Ge₂O₆Ti (C2), (001) in-plane biaxial strain of +1.5%; mBJ; computed minimum direct band gap: 5.422 eV
Al₃C₅Hf₃ (P6₃/mmc), (0001) in-plane biaxial strain of +1%; optB88-vdW; electronic DOS in a window of about ±0.4 eV centered on the Fermi energy: 0.085 states/eV per atom
AuCs₂I₆In (Pmn2₁); PBE; directionally averaged hole effective mass (harmonic mean): 0.971 m0
niobium oxide trichloride (NbOCl₃) (P4̄2₁m), +1.2% [100] uniaxial strain; rev-vdW-DF2 (remark: doubtful); directionally averaged hole effective mass (harmonic mean): 2.315 m0
ordered AlP₀.₅Sb₀.₅ (P4/mmm), at 1.5 gigapascals; PBE; mean atomic volume: 20 Å3/atom
NbPt₂Te₆ (C2/m); PBEsol; electronic DOS in a window of about ±0.2 eV centered on the Fermi energy: 0.588 states/eV per atom
Al₃AsGa₃N₅ (Cm); PET-OMAD-S (machine-learned potential); bulk modulus K: 149 GPa
InS (R3m), on the lattice of InSe; HSEsol; computed VBM–CBM gap: 0.9 eV; vs experiment: unstrained InS (orthorhombic, Pnnm): band gap 2.11 eV (single crystal, 10 K, optical absorption)
ordered Cd₀.₅Zn₀.₅S (P3m1), (0001) in-plane biaxial strain of +3%; PBE; unit cell dimension a: 4.129 Å; unit cell dimension c: 12.99 Å; volumetric mass density: 4.190 g/cm³; average distance from each atom to its closest neighbor: 2.445 Å; minimum first-shell coordination distance d_min of S: 2.355 Å; first-shell S bond distance (max.): 2.567 Å
Co₅Fe₆WY (Imm2); PBE; largest single-site spin moment (m_max): 2.290 Bohr magnetons
O₆Pb₂SnTi (P4/mmm); PET-MAD-S 1.6 (machine-learned potential); mean atomic volume: 13 Å3/atom
Zr2Nb3C2N3 (R3m), at 3 GPa; r²SCAN+rVV10; electronic DOS in a window of about ±0.2 eV centered on the Fermi energy: 0.323 states/eV per atom
PdPt₂Se₃ (Cmc2₁); PBEsol; electronic DOS in a window of about ±0.4 eV centered on the Fermi energy: 0.563 states/eV per atom
aluminum trichloride (AlCl₃) (R3̄); rVV10 (remark: doubtful); effective mass of electrons: 0.47 m0
cuprite dicopper oxide, (111) in-plane biaxial strain of +3%; PBE+D3(BJ); computed minimum direct band gap: 0.422 eV; vs experiment: unstrained Cu2O (Pn-3m): band gap 2.0 eV (bulk)
infinite-layer CaCoO₂ (P4/mmm), -1.6% [100] uniaxial strain; PBE; magnetization M: 0.5 μ_B/atom
O₇Sb₂Sn₂ (Fd3̄m); MACE-MPA-0 (machine-learned potential); mean atomic volume: 14 Å3/atom
MgCu7O8 (Pm); PBEsol; volumetric mass density: 5.548 g/cm³; average distance from each atom to its closest neighbor: 1.926 Å; unit cell dimension a: 5.447 Å; lattice constant b: 3.187 Å; unit cell dimension c: 10.46 Å; β (conventional cell): 100.2 deg
In3GaAlN5 (R3m); GFN1-xTB (tight binding) (remark: without LO-TO splitting); ω_max(Γ): 521 cm^-1
γ-nickel; PBEsol; electronic DOS in a window of about ±0.2 eV centered on the Fermi energy: 1.659 states/eV per atom; ⟨v_F⟩: 2.849 10⁵ m/s; spin polarization near E_F: -79.51 %; largest single-site spin moment (m_max): 0.604 Bohr magnetons; direction-averaged ρλ: 3.911 10⁻¹⁶ Ω m²; vs experiment: ordered moment 0.6 μB (for Ni, reduced to saturation at 0 K); Ni (Fm-3m): product of resistivity and mean free path 18.3 10⁻¹⁶ Ω m² (film, 295 K, by Fuchs' model, Fuchs-Sondheimer fit of resistivity against thickness)
w-BN (P63mc); PET-OMat-S (machine-learned potential); elastic stiffness coefficient c44: 320.7 GPa; Poisson's ratio (Hill): 0.113; empirically estimated Vickers hardness: 56.81 GPa; speed of sound (longitudinal, polycrystalline): 15.79 km/s; aggregate shear-wave velocity V_S: 10.44 km/s; Debye temperature from elastic constants: 1875 K; vs experiment: Knoop hardness 33.3 GPa (Knoop microhardness), longitudinal speed of sound 16000 m/s (wurtzite, orientational average, inelastic X-ray scattering), transverse speed of sound 11450 m/s (wurtzite, orientational average, inelastic X-ray scattering), Debye temperature 1460 K (w-BN (wurtzite)); BN (cubic, F-43m): Poisson's ratio 0.121 (298 K, isotropic aggregate average from single-crystal elastic constants)
AlAs₅B₄ (Fmm2); GFN1-xTB (tight binding); mean atomic volume: 16 Å3/atom
ordered TiGe₀.₂₅Si₁.₇₅ (C2); PET-OMat-S (machine-learned potential); mean atomic volume: 14 Å3/atom
L1₂-ordered AgPt₃; PBE (remark: doubtful: it includes the strain energy of another functional's geometry); ΔE_f: 0.1 eV per atom
BInSb₂ (P3m1), (112̄0) in-plane biaxial strain of +1.6%; PBEsol; mean atomic volume: 26 Å3/atom
AlInN₃Sc (P3m1), shear strain of +1.8% between the [11̄00] and [0001] directions; PBE; effective mass of electrons: 0.48 m0
Cu₂O₄Pt (I4₁/a); r2SCAN; ΔE_f: -0.5 eV per atom
In2Ga2AlN5 (Imm2), -1% biaxial strain in the (001) plane; GFN1-xTB (tight binding); mean atomic volume: 14 Å3/atom
AsEuNSn (P3m1); SevenNet-0 (machine-learned potential); elastic stiffness coefficient c44: 4.73 GPa; Poisson's ratio (Hill): 0.453; speed of sound (longitudinal, polycrystalline): 3.037 km/s; aggregate shear-wave velocity V_S: 0.893 km/s; Debye temperature from elastic constants: 105.9 K
ceria (cerium(IV) oxide), ε = +4.5% along [111], all other strain components zero; PET-OMat-S (machine-learned potential); E(ε) − E(0): 17.76 meV atom⁻¹; uniaxial tensile stress (negative in compression): 8.536 GPa
B2 MnAu (Pm-3m), +1.5% biaxial strain in the (111) plane; SevenNet-l3i5 (machine-learned potential); mean atomic volume: 17 Å3/atom
CoPtRu₂Si₄ (Pm); PW91 (remark: doubtful: it includes the strain energy of another functional's geometry); ΔE_f: -0.6 eV per atom